First-principles data

| compound | symmetry | system | experiment | method | calculated band gap [eV] |
|---|---|---|---|---|---|
| Ag2CdS4Si | Pmn2_1, no. 31 | - | band gap = 2.56 eV (powder, diffuse reflectance) | HSE06 | 2.24 |
| Ag2Ga2STe3 | C2, no. 5 | - | - | an optimally tuned hybrid with spin-orbit coupling | 1.65 |
| Y4In2O9 | P21/c | - | - | G0W0 with spin-orbit coupling | 4.29 |
| monoclinic Pt3Si | - | - | - | r2SCAN | 0.00 |
| Ga2Mg2Te5 | P-3m1, no. 164 | start: HSE06 | - | GW (G0W0 from HSE06) | 1.10 |
| Cd2SeTe3Zn2 | C2, no. 5 | - | - | HSE06 | 1.76 |
| HfB2O5 | P21/c | - | - | HSE06 | 6.27 |
| Br3Cu2Rb | Cmcm, no. 63 | - | - | DD-r2SCANH with spin-orbit coupling | 4.61 |
| Zn2Sb2O7 | Fd-3m | - | - | GW (G0W0 from r2SCAN) | 3.59 |
| AlCu2InSe4 | I-4, no. 82 | - | - | HSE06 | 1.47 |
| Ca5MnO6 | C2/m, no. 12 | - | - | HSE06 | 4.43 |
| rock-salt ZrB | Fm-3m | - | band gap = 0 eV (cubic, a metal, no gap) | r2SCAN | 0.00 |
| GeSnTe2 | R-3m, no. 166 | - | - | HSE06 | 0.43 |
| AsFSr2 | Pmmn, no. 59 | - | - | r2SCAN | 1.05 |
| GaPSe2S2 | P222 | - | - | HSE06 | 2.79 |
| Cu2La4O | I4/mmm, no. 139 | - | - | r2SCAN | 0.00 |